Calculations on P incorporated on the S sublattice (site 6 of 8) in TiSn$_{3}$S$_{8}$ (space group P3m1, no. 156) (1 in 24) with r2SCAN+D3(BJ) (remark: doubtful: the moment doesn't fit the electron count, so bands are partly filled on this k-mesh) yield a net spin magnetisation per cell of 0.772 μ_B and a highest spin moment of any atom of 0.252 μ_B.
With HSE03, we obtain for a neutral vacancy on the Cu sublattice in Pt$_{2}$CuAl (space group Pmmm, no. 47) (32-atom cell) a density of states N(E) averaged over approximately E$_{F}$ ± 0.4 eV of 0.226 states/eV per atom.
With PBEsol, we obtain for the PtCuZn$_{3}$ (001) surface (space group C2/c, no. 15) (8.7 Å film) (remark: doubtful) a density of states N(E) averaged over approximately E$_{F}$ ± 0.2 eV of 0.355 states/eV per atom.
Calculations on a neutral Ge-on-Fe antisite defect in YFeGe$_{2}$ (space group R$\bar{3}$m, no. 166) (32-atom cell) with r2SCAN (remark: not the ground state) yield a density of states N(E) averaged over approximately E$_{F}$ ± 0.4 eV of 0.519 states/eV per atom, a DOS spin polarization near E$_{F}$ of -40.79 %, a net spin magnetisation per cell of 11.71 μ_B and a highest spin moment of any atom of 2.310 μ_B.
Calculations on FeAsO4 (space group P-1) with DD-r2SCANH yield a calculated largest energy gap near the Fermi level of 4.919 eV, a calculated energy of the lowest unoccupied state relative to the highest occupied state of 4.919 eV and a highest spin moment of any atom of 4.121 μ_B. In the lab, FeAsO4 (P21/c) shows an ordered moment of 4.01 μB (for Fe, 4.2 K, time-of-flight neutron powder diffraction).
With MACE-MPA-0 (machine-learned potential), we obtain for MgNi$_{6}$As$_{4}$ (space group P$\bar{6}$m2, no. 187) a ΔE$_{f}$ of -0.30 eV atom⁻¹.
Calculations on Cu8Zn2GaGe (space group P-1) with optPBE-vdW (remark: doubtful: it includes the strain energy of another functional's geometry) yield a ΔE$_{f}$ of 0.01 eV atom⁻¹.
With PET-MAD-S 1.6+D3(BJ) (machine-learned potential), we obtain for Si incorporated on the Ge sublattice in chalcopyrite magnesium germanium diarsenide (1 in 8) a substitution energy of -0.28 eV.